Experiment gives unstrained Sb2S3 (Pnma) a volume of 24.33 Å³/atom (225 K, diffraction). Within PET-OMat-S+D3(BJ) (machine-learned potential), Sb$_{2}$S$_{3}$ [No. 166] ((0001)-plane biaxial strain: -2.4%) is found to have an average volume per atom of 23.3 Å^3/atom. Within PET-OMAD-S (machine-learned potential), stannite Cu$_{2}$CdSiTe$_{4}$ [No. 121] (uniaxial strain ∥ [110]: +2.4%) is found to have an average volume per atom of 27.7 Å^3/atom. LaBiAl$_{2}$O$_{6}$ [No. 121] ((001)-plane biaxial strain: +2.4%) was studied in r2SCAN, where its average volume per atom equals 11.1 Å^3/atom. Within MACE-MPA-0 (machine-learned potential), TiVWGe$_{6}$ [No. 3] (uniaxial strain ∥ [010]: +1.2%) is found to have an average volume per atom of 15.4 Å^3/atom. Within PBE, K$_{2}$SnWF$_{12}$ [No. 65] is found to have an average volume per atom of 19.4 Å^3/atom. Within PBEsol, Nb$_{2}$ZrMoO$_{8}$ [No. 25] is found to have an average volume per atom of 10.3 Å^3/atom. RbLaRu2O6 [P4/mmm] was studied in PBE, where its average volume per atom equals 12.6 Å^3/atom. Within PET-OMAD-S+D3(BJ) (machine-learned potential), Cd$_{3}$HgTe$_{4}$ [No. 6] is found to have an average volume per atom of 33.0 Å^3/atom. SnSi$_{7}$C$_{8}$ [No. 160] was studied in PET-OMAD-S (machine-learned potential), where its average volume per atom equals 11.0 Å^3/atom. TiNbCN [P4/mmm] was studied in PBEsol, where its average volume per atom equals 10.2 Å^3/atom. TaNb2W3C5 [Cm] (+2% biaxial strain in the (010) plane) was studied in r2SCAN, where its average volume per atom equals 12.0 Å^3/atom. Mo$_{2}$Ru$_{5}$Co [No. 38] was studied in PBE, where its average volume per atom equals 13.8 Å^3/atom. In the lab, unstrained RuO2 (P42/mnm) shows a volume of 10.46 Å³/atom (diffraction). Within PBEsol, RuO2 [P42/mnm] (-0.5% uniaxial strain along [001]) is found to have an average volume per atom of 10.3 Å^3/atom. As measured, unstrained TiSe2 (P-3m1) has a volume of 21.80 Å³/atom (diffraction). Within PBE+D3(BJ), 1T-TiSe$_{2}$ [No. 164] ((0001)-plane biaxial strain: -3.6%) is found to have an average volume per atom of 19.5 Å^3/atom. Within PBEsol, ScTaO$_{4}$ [No. 65] ((001)-plane biaxial strain: -1.6%) is found to have an average volume per atom of 11.6 Å^3/atom. Sb$_{4}$S$_{3}$Te$_{3}$ [No. 12] ((100)-plane biaxial strain: -0.75%) was studied in MACE-MPA-0+D3(BJ) (machine-learned potential), where its average volume per atom equals 28.4 Å^3/atom. GaGe$_{2}$SbTe$_{5}$ [No. 156] ((0001)-plane biaxial strain: +0.75%) was studied in rVV10, where its average volume per atom equals 30.1 Å^3/atom. Within r²SCAN+D3(BJ), W$_{2}$Mo$_{2}$S$_{5}$Se$_{3}$ [No. 156] ((0001)-plane biaxial strain: +2.4%) is found to have an average volume per atom of 19.6 Å^3/atom. Within LDA, Ge$_{2}$Sb$_{2}$Se$_{2}$Te$_{3}$ [No. 8] ((001)-plane biaxial strain: +3%) is found to have an average volume per atom of 29.7 Å^3/atom. Zr$_{2}$FeBiTe$_{2}$ [No. 115] ((001)-plane biaxial strain: +3%) was studied in PBEsol, where its average volume per atom equals 22.9 Å^3/atom. Within LDA, Y$_{2}$CdS$_{4}$ [No. 227] (pressurized to 1.5 GPa) is found to have an average volume per atom of 23.6 Å^3/atom. Within PBE, RbZn$_{2}$BO$_{3}$Cl$_{2}$ [No. 155] is found to have an average volume per atom of 22.5 Å^3/atom. ZnMnTe$_{2}$ [No. 47] was studied in PET-OMat-S (machine-learned potential), where its average volume per atom equals 24.2 Å^3/atom. AuTlO$_{2}$ [No. 166] was studied in PBE, where its average volume per atom equals 15.0 Å^3/atom. NbRh$_{2}$CuAl$_{8}$ [No. 65] was studied in PBE, where its average volume per atom equals 18.0 Å^3/atom. Within PET-OMat-S+D3(BJ) (machine-learned potential), Hf$_{2}$ZrSe$_{6}$ [No. 164] ((0001)-plane biaxial strain: +1.2%) is found to have an average volume per atom of 24.7 Å^3/atom. Within PET-MAD-S 1.6 (machine-learned potential), WTiRu$_{2}$O$_{8}$ [No. 10] (uniaxial strain ∥ [001]: -1.5%) is found to have an average volume per atom of 10.7 Å^3/atom. TiSiN [I41md] (+1.6% biaxial strain in the (001) plane) was studied in MACE-MPA-0 (machine-learned potential), where its average volume per atom equals 11.5 Å^3/atom. Li$_{2}$Ag$_{4}$O$_{3}$ [No. 164] was studied in PBE+D3(BJ), where its average volume per atom equals 12.5 Å^3/atom. CuAu-type GaInAs$_{2}$ was studied in revPBE+D3(BJ), where its average volume per atom equals 25.3 Å^3/atom. Within PET-MAD-S 1.6 (machine-learned potential), Li$_{2}$AgF$_{3}$ [No. 164] is found to have an average volume per atom of 10.0 Å^3/atom. PtNiAl$_{2}$ [No. 31] ((100)-plane biaxial strain: -1%) was studied in SevenNet-0 (machine-learned potential), where its average volume per atom equals 13.9 Å^3/atom.